formula & space group & system & method & remark & result & experiment \\
\hline
aluminum tantalate & Pc & - & PBE & - & calculated density 7.510 g/cm³; nearest-neighbor distance averaged over all atoms 1.885 Å; cell length a 4.810 Å; b lattice parameter 4.797 Å; unit-cell parameter c 5.244 Å; lattice parameter β (conventional cell) 96.39 deg & AlTaO4 (alumotantite, Pbcn): density 7.47 g/cm³ \\
Ba$_6$GaN$_5$ & P6$_3$/mcm & - & PBE & - & calculated density 5.300 g/cm³; nearest-neighbor distance averaged over all atoms 2.481 Å; cell length a 7.085 Å; unit-cell parameter c 13.89 Å; mean distance between the barium site and the 3 closest atoms 2.774 Å & - \\
TaTiN$_2$ & P$\bar{6}$m2 & - & PBE & - & calculated density 10.25 g/cm³; nearest-neighbor distance averaged over all atoms 2.190 Å; cell length a 2.932 Å; unit-cell parameter c 5.589 Å; mean distance between the titanium site and the 6 closest atoms 2.185 Å & - \\
Pb$_2$ZrSnO$_6$ & Amm2 & - & r²SCAN & - & calculated density 8.385 g/cm³; nearest-neighbor distance averaged over all atoms 2.105 Å & - \\
VWO$_5$ & Pmma & - & PBE & - & calculated density 6.585 g/cm³; nearest-neighbor distance averaged over all atoms 1.893 Å; cell length a 6.903 Å; b lattice parameter 3.745 Å; unit-cell parameter c 6.141 Å; mean distance between the vanadium site and the 6 closest atoms 1.927 Å & - \\
ScY2O4Cl & P4/mmm & - & PBE & - & calculated density 4.138 g/cm³; nearest-neighbor distance averaged over all atoms 2.325 Å; cell length a 3.826 Å; unit-cell parameter c 8.832 Å; mean distance between the scandium site and the 8 closest atoms 2.308 Å & - \\
Fe3PdPtNi & P3m1 & - & LDA & - & calculated density 11.94 g/cm³; nearest-neighbor distance averaged over all atoms 2.396 Å; cell length a 4.090 Å; unit-cell parameter c 5.066 Å; mean distance between the palladium site and the 11 closest atoms 2.580 Å & - \\
rutile WO2 & P42/mnm & - & PBEsol & - & calculated density 10.87 g/cm³; nearest-neighbor distance averaged over all atoms 1.967 Å; cell length a 4.966 Å; unit-cell parameter c 2.674 Å; mean distance between the tungsten site and the 6 closest atoms 2.017 Å & WO2 (P21/c): density 10.8 g/cm³ \\
ordered NbS$_{1.5}$Se$_{0.5}$ & P3m1 & - & PBE+D3(BJ) & - & calculated density 5.164 g/cm³; nearest-neighbor distance averaged over all atoms 2.485 Å; cell length a 3.332 Å; unit-cell parameter c 12.07 Å; mean distance between the niobium site and the 6 closest atoms 2.497 Å & - \\
Mo & Fm-3m & - & PBEsol & doubtful & calculated density 10.24 g/cm³ & Mo (Im-3m): density 10.22 g/cm³ (at STP) \\
HfMnSi2 & Pmn21 & - & PBEsol & - & calculated density 8.548 g/cm³; nearest-neighbor distance averaged over all atoms 2.444 Å; cell length a 3.824 Å; b lattice parameter 5.953 Å; unit-cell parameter c 4.943 Å; mean distance between the hafnium site and the 15 closest atoms 2.981 Å & - \\
NiSnH$_3$ & Cmcm & - & PBE+D3(BJ) & - & calculated density 5.364 g/cm³; nearest-neighbor distance averaged over all atoms 1.439 Å; cell length a 3.306 Å; b lattice parameter 13.79 Å; unit-cell parameter c 4.899 Å; mean distance between the nickel site and the 4 closest atoms 1.656 Å & - \\
simple cubic bismuth & Pm$\bar{3}$m & - & PBEsol & - & calculated density 10.37 g/cm³; nearest-neighbor distance averaged over all atoms 3.223 Å; cell length a 3.223 Å; mean distance between the bismuth site and the 6 closest atoms 3.223 Å & Bi (phase not stated): density 9.8 g/cm³ (solid phase) \\
CsRe$_2$P$_2$ & I4/mmm & - & PBEsol & - & calculated density 8.631 g/cm³; nearest-neighbor distance averaged over all atoms 2.644 Å; cell length a 3.795 Å; unit-cell parameter c 15.16 Å; mean distance between the rhenium site and the 4 closest atoms 2.425 Å & - \\
CdZnS2 & P3m1 & P3m1 order with 12% unlike pairs & PBEsol & - & calculated density 4.577 g/cm³; nearest-neighbor distance averaged over all atoms 2.398 Å; cell length a 3.937 Å; unit-cell parameter c 26.15 Å & - \\
NbMo$_3$N$_4$ & P$\bar{6}$m2 & P$\bar{6}$m2 ordering, 12% unlike pairs & r²SCAN & - & calculated density 8.887 g/cm³; nearest-neighbor distance averaged over all atoms 2.184 Å; cell length a 2.871 Å; unit-cell parameter c 22.86 Å & - \\
delta-tantalum nitride & Fm$\bar{3}$m & - & PBEsol & - & calculated density 15.42 g/cm³; nearest-neighbor distance averaged over all atoms 2.190 Å; cell length a 4.379 Å; mean distance between the tantalum site and the 6 closest atoms 2.190 Å & density 15.6 g/cm³ (δ, fcc), a = 4.33 Å (powder) \\
InGaAlP$_3$ & Cm & - & PBE & - & calculated density 3.727 g/cm³; nearest-neighbor distance averaged over all atoms 2.412 Å; cell length a 14.79 Å; b lattice parameter 3.987 Å; unit-cell parameter c 9.558 Å; lattice parameter β (conventional cell) 105.7 deg & - \\
InGa2SbAs2 & P3m1 & - & PBEsol & - & calculated density 5.482 g/cm³; nearest-neighbor distance averaged over all atoms 2.532 Å; cell length a 4.217 Å; unit-cell parameter c 10.34 Å; mean distance between the antimony site and the 4 closest atoms 2.619 Å & - \\
Ti$_2$SiN$_4$ & Cc & - & PBEsol & - & calculated density 3.901 g/cm³; nearest-neighbor distance averaged over all atoms 1.795 Å; cell length a 7.384 Å; b lattice parameter 9.105 Å; unit-cell parameter c 5.739 Å; lattice parameter β (conventional cell) 127.5 deg & - \\
K2Au2I3F3 & Fmm2 & - & PBE & - & calculated density 4.154 g/cm³; nearest-neighbor distance averaged over all atoms 2.373 Å; cell length a 9.956 Å; b lattice parameter 11.31 Å; unit-cell parameter c 12.92 Å; average distance from the F site to its first coordination shell 2.079 Å & - \\
cubic BiAlNb$_{6}$ & Pm-3, No. 200 & - & PBEsol & - & calculated density 9.205 g/cm³; nearest-neighbor distance averaged over all atoms 2.615 Å; cell length a 5.231 Å; mean distance between the bismuth site and the 12 closest atoms 2.948 Å & - \\
W4PCl & P4mm & - & rev-vdW-DF2 & - & calculated density 12.93 g/cm³; nearest-neighbor distance averaged over all atoms 2.667 Å; cell length a 3.148 Å; unit-cell parameter c 10.39 Å; mean distance between the chlorine site and the 13 closest atoms 3.188 Å & - \\
Mg$_3$FeTe$_4$ & P$\bar{4}$m2 & - & LDA & - & calculated density 4.388 g/cm³; nearest-neighbor distance averaged over all atoms 2.670 Å; cell length a 4.415 Å; unit-cell parameter c 12.41 Å; mean distance between the iron site and the 4 closest atoms 2.535 Å & - \\
ordered CdS$_{0.8}$Se$_{0.2}$ & Cm & - & r²SCAN & - & calculated density 4.892 g/cm³; nearest-neighbor distance averaged over all atoms 2.557 Å; cell length a 13.92 Å; b lattice parameter 4.197 Å; unit-cell parameter c 10.28 Å; lattice parameter β (conventional cell) 119.6 deg & - \\
MnP$_2$FeO$_6$ & R3 & - & PBE & - & calculated density 2.872 g/cm³; nearest-neighbor distance averaged over all atoms 1.656 Å; cell length a 5.621 Å; unit-cell parameter c 17.04 Å; mean distance between the phosphorus site and the 3 closest atoms 1.585 Å & - \\
ordered AuAl$_{1.25}$In$_{0.75}$ & P$\bar{4}$2m & - & PBE & - & calculated density 8.496 g/cm³; nearest-neighbor distance averaged over all atoms 2.670 Å; cell length a 6.268 Å; unit-cell parameter c 6.305 Å; average distance from the In site to its first coordination shell 2.945 Å & - \\
PbGe$_7$ & Pmm2 & - & PBE & - & calculated density 5.707 g/cm³; nearest-neighbor distance averaged over all atoms 2.527 Å; cell length a 4.171 Å; b lattice parameter 13.74 Å; unit-cell parameter c 7.267 Å; mean distance between the lead site and the 4 closest atoms 2.733 Å & - \\
Sr$_2$HfGeO$_6$ & Fm$\bar{3}$m & - & r²SCAN & - & calculated density 7.057 g/cm³; nearest-neighbor distance averaged over all atoms 2.091 Å; cell length a 7.893 Å; mean distance between the germanium site and the 6 closest atoms 1.897 Å & - \\
ordered TiSi$_{0.5}$Ge$_{1.5}$ & C222 & - & r²SCAN & - & calculated density 6.157 g/cm³; nearest-neighbor distance averaged over all atoms 2.585 Å; cell length a 8.521 Å; b lattice parameter 8.695 Å; unit-cell parameter c 4.975 Å & - \\
cubic BTO & - & -2.4% axial strain in the [110] direction & r²SCAN & - & calculated density 6.157 g/cm³; nearest-neighbor distance averaged over all atoms 2.140 Å; minimum distance from Ba to its nearest neighbors 2.756 Å; largest Ba–ligand distance in the first coordination shell 2.834 Å; strain averaged over the two transverse directions 0.566 % & unstrained BaTiO3 (cubic, Pm-3m): density 6.02 g/cm³ \\
AuSbS$_2$ & R3m & - & PBEsol & - & calculated density 7.100 g/cm³; nearest-neighbor distance averaged over all atoms 2.546 Å; cell length a 4.022 Å; unit-cell parameter c 19.17 Å; average distance from the S site to its first coordination shell 2.860 Å & - \\